With rVV10, we obtain for chalcopyrite MnGeP2 a cell parameter a of 5.558 Å and a lattice parameter c of 10.659 Å.
Calculations on body-centered cubic Nb with DFT-HSE06 yield a net magnetization of 0.00 Bohr magnetons per atom.
With rVV10, we obtain for InTe in Fm-3m an E_f of -0.29 eV per atom. Experimentally, InTe (I4/mcm) has a formation enthalpy of -71.2 kJ/mol (298.15 K, direct synthesis in a calorimetric bomb).
Calculations on Ni2B in No. 140 with revTPSS yield an E_f of -0.35 eV per atom. When it is measured, the formation enthalpy is -63.8 kJ/mol (tetragonal, 298 K).